Computed values

Ta-W compound TaW6 in C2/m, (001) biaxial strain, ε = -2.4% by r²SCAN → maximum first-shell W–neighbour separation r_max 2.780 Å, perpendicular strain ε⊥ along the (001) normal 2.009 %
Pd-Au-Cu compound Pd3AuCu4 in Pmm2 by PET-OMat-S (machine-learned potential) → volume per atom 14.0 A^3/atom
As1 Cl1 V1 in Amm2, (100) biaxial strain, ε = -4.5% by rVV10 → density of states within about 0.4 eV of the Fermi energy 0.593 states/eV per atom, spin polarization ratio near the Fermi energy 2.05 %
calcium ruthenium zirconium oxide (CaRu2ZrO6) in R32, at 10 GPa by GGA-PBEsol → total magnetic moment per atom 0.17 μB/atom
aluminum tantalum carbide (Al4TaC4) in P-3m1 by SevenNet-0 (machine-learned potential) → arithmetic mean of the Voigt and Reuss shear moduli 87.88 GPa, Young's modulus (Voigt–Reuss–Hill average) 226.6 GPa, single-crystal elastic constant C11 310.5 GPa, single-crystal elastic constant C12 156.3 GPa, single-crystal elastic constant C13 91.62 GPa, single-crystal elastic constant C33 315.7 GPa
zirconium chromium nitride (ZrCrN2) in P4/mmm by DFT-LDA → total magnetic moment per atom 0.71 μB/atom
P2 Te3 Ti3 in P-62m, at the lattice parameters of Ti3P2Se3 by GGA-PBE → density of states within about 0.2 eV of the Fermi energy 0.567 states/eV per atom
C5 N1 Sc6 in C2/m by DFT-LDA → ρ_calc 4.005 g/cm3, mean distance to the closest neighbouring atom 2.244 Å, lattice parameter a 5.587 Å, unit cell dimension b 9.661 Å, lattice parameter c 5.600 Å, lattice angle β of the conventional cell 109.4 degrees
calcium magnesium tantalum nitride (CaMgTa2N4) in I-4m2, -2.25% (001) biaxial strain, out-of-plane dimension fixed by GGA-PBE → mean distance to the closest neighbouring atom 2.172 Å, shortest Mg nearest-neighbour distance 2.172 Å, maximum first-shell Mg–neighbour separation r_max 2.301 Å
ordered GaAs0.5Sb0.5 in Pmc21, under uniaxial strain of +1% in the [100] direction by SevenNet-0+D3(BJ) (machine-learned potential) → elastic strain energy 0.411 meV atom⁻¹, σ (uniaxial, tension positive) 0.511 GPa
B2 NiAl in Pm-3m by GGA-PBEsol → volume per atom 11.7 A^3/atom; vs experiment: volume = 11.96 Å³/atom (diffraction)
Cl1 Mn2 N1 in P3m1 by GGA-PBEsol → ρ_calc 5.282 g/cm3, mean distance to the closest neighbouring atom 1.948 Å, lattice parameter a 3.140 Å, lattice parameter c 5.868 Å, avg. 1NN shell distance (Mn site) 1.817 Å
Li-Rh-In compound LiRhIn2 in Fm-3m by MACE-MPA-0 (machine-learned potential) → volume per atom 17.4 A^3/atom
RhCo in Fd-3m by GGA-PBEsol (remark: doubtful: it includes the strain energy of another functional's geometry) → energy per atom referenced to the R-3m atomic arrangement -4.493 meV atom⁻¹
Mo1 Re1 S2 Se2 in P-6m2, (0001) biaxial strain, ε = +3.6% by GGA-PBE → density of states within about 0.2 eV of the Fermi energy 0.622 states/eV per atom
As2 Cd1 Ge1 Rb1 in P-1, under uniaxial strain of -3.6% in the [100] direction by GGA-PBE → maximum first-shell Cd–neighbour separation r_max 3.267 Å, mean transverse normal strain 0.744 %